Calculated properties

- Mg2C (space group Fm-3m): SevenNet-0+D3(BJ) (machine-learned potential) (remark: without LO-TO splitting) maximum zone-center phonon frequency (no LO-TO splitting) 523 1/cm
- CsCl-type FeAl: SevenNet-0 (machine-learned potential) (remark: without LO-TO splitting) maximum zone-center phonon frequency (no LO-TO splitting) 228 1/cm
- MnP-type VS, +1% biaxial strain in the (001) plane, other dimensions held: CHGNet 0.3.0 (machine-learned potential) (remark: without LO-TO splitting) maximum zone-center phonon frequency (no LO-TO splitting) 355 1/cm
- Li$_{3}$Tl (space group Fm-3m), +1% biaxial strain in the (111) plane, other dimensions held: PBEsol (remark: without LO-TO splitting) maximum zone-center phonon frequency (no LO-TO splitting) 348 1/cm
- TiCl$_{4}$ (space group I-42m): vdW-DF-cx (remark: without LO-TO splitting) maximum zone-center phonon frequency (no LO-TO splitting) 484 1/cm
- MnSnF6 (space group P-1), on the lattice of CuSnF6: r2SCAN (remark: without LO-TO splitting) maximum zone-center phonon frequency (no LO-TO splitting) 595 1/cm
- TiSiO4 (space group P63mc): MACE-MPA-0 (machine-learned potential) (remark: without LO-TO splitting) maximum zone-center phonon frequency (no LO-TO splitting) 1063 1/cm
- ordered Ba$_{0.75}$Ca$_{0.25}$Se (space group Cmmm): PET-OMAD-S (machine-learned potential) (remark: without LO-TO splitting) maximum zone-center phonon frequency (no LO-TO splitting) 164 1/cm
- ordered Cd$_{0.4}$Hg$_{0.4}$Zn$_{0.2}$Se (space group R3m), +2.4% biaxial strain in the (10-10) plane, other dimensions held: PBEsol (remark: without LO-TO splitting) maximum zone-center phonon frequency (no LO-TO splitting) 200 1/cm
- SrNiAuZn (space group R3m): HSE06 (remark: without LO-TO splitting) maximum zone-center phonon frequency (no LO-TO splitting) 201 1/cm
- ordered InSe$_{2.5}$S$_{0.5}$ (space group P1), +2% uniaxial strain along [001], other dimensions held: HSE06+D3(BJ) (remark: without LO-TO splitting) maximum zone-center phonon frequency (no LO-TO splitting) 308 1/cm
- ordered InSe$_{0.25}$S$_{0.75}$ (space group Cm), -1% biaxial strain in the (100) plane: r2SCAN+D3(BJ) (remark: without LO-TO splitting) maximum zone-center phonon frequency (no LO-TO splitting) 316 1/cm
- Mg$_{4}$SnSe$_{2}$Te$_{3}$ (space group R3m), +2% biaxial strain in the (0001) plane, other dimensions held: PBEsol (remark: without LO-TO splitting) maximum zone-center phonon frequency (no LO-TO splitting) 273 1/cm
- epsilon-Cu$_{3}$Sn (space group Pmmn), +4.5% shear strain between [010] and [100]: PBEsol (remark: without LO-TO splitting) maximum zone-center phonon frequency (no LO-TO splitting) 228 1/cm
- layered hexagonal MgMoN$_{2}$, +2% uniaxial strain along [0001]: AM05 (remark: without LO-TO splitting) maximum zone-center phonon frequency (no LO-TO splitting) 768 1/cm
- TlPS$_{2}$Se$_{2}$ (space group P1): r2SCAN (remark: without LO-TO splitting) maximum zone-center phonon frequency (no LO-TO splitting) 530 1/cm
- BaHBrCl (space group Pm), at 4 GPa: PBEsol (remark: without LO-TO splitting) maximum zone-center phonon frequency (no LO-TO splitting) 4122 1/cm
- AlAsS$_{4}$ (space group I-4): PBEsol (remark: without LO-TO splitting) maximum zone-center phonon frequency (no LO-TO splitting) 448 1/cm
- ordered Al$_{0.25}$In$_{0.375}$Ga$_{0.375}$N (space group P3m1): PBEsol (remark: without LO-TO splitting) maximum zone-center phonon frequency (no LO-TO splitting) 789 1/cm
- TiAuAl (space group I4mm): PBEsol (remark: without LO-TO splitting) maximum zone-center phonon frequency (no LO-TO splitting) 310 1/cm
- Sn2Ge2S2TeSe (space group Pm): LDA (remark: without LO-TO splitting) maximum zone-center phonon frequency (no LO-TO splitting) 251 1/cm
- HfTaIn$_{4}$ (space group P4/mmm), +2% biaxial strain in the (001) plane: r2SCAN (remark: without LO-TO splitting) maximum zone-center phonon frequency (no LO-TO splitting) 168 1/cm
- V5Ni (space group Cmmm), at 4.5 GPa: PET-OMat-S (machine-learned potential) (remark: without LO-TO splitting) maximum zone-center phonon frequency (no LO-TO splitting) 303 1/cm
- YTiN$_{2}$ (space group R-3m): HSE03 (remark: without LO-TO splitting) maximum zone-center phonon frequency (no LO-TO splitting) 600 1/cm
- RuRhPbO$_{6}$ (space group P312), at 8 GPa: PET-OMat-S (machine-learned potential) (remark: without LO-TO splitting) maximum zone-center phonon frequency (no LO-TO splitting) 602 1/cm
- Rb$_{4}$OSe (space group P4/mmm): r2SCAN+D4 (remark: without LO-TO splitting) maximum zone-center phonon frequency (no LO-TO splitting) 200 1/cm
- Cs$_{4}$AuAgAs$_{2}$ (space group C2/m): r2SCAN+D3(BJ)-ATM (remark: without LO-TO splitting) maximum zone-center phonon frequency (no LO-TO splitting) 213 1/cm
- ordered PbSe$_{0.5}$Te$_{0.5}$ (space group P4/nmm), +2.4% biaxial strain in the (001) plane, other dimensions held: HSE06 (remark: without LO-TO splitting) maximum zone-center phonon frequency (no LO-TO splitting) 125 1/cm
- hexagonal-diamond Ge (space group P63/mmc), +3% shear strain between [0001] and [11-20]: BEEF-vdW (remark: without LO-TO splitting) maximum zone-center phonon frequency (no LO-TO splitting) 277 1/cm [lab value: unstrained Ge (4-layer polytype, P63/mmc): highest zone-centre phonon 299 cm⁻¹ (powder, Raman)]
- Hg3ZnTe4 (space group Amm2), at 2 GPa: Stillinger-Weber (force field) (remark: without LO-TO splitting) maximum zone-center phonon frequency (no LO-TO splitting) 264 1/cm
- Ca$_{2}$CdTeO$_{6}$ (space group Fm-3m): MACE-MPA-0 (machine-learned potential) (remark: without LO-TO splitting) maximum zone-center phonon frequency (no LO-TO splitting) 774 1/cm
- MgGeN$_{2}$O$_{8}$ (space group C2/m): MACE-MPA-0+D3(BJ) (machine-learned potential) (remark: doubtful: it relaxed to a cell whose proportions differ from the given one's by over 8%; without LO-TO splitting) maximum zone-center phonon frequency (no LO-TO splitting) 1468 1/cm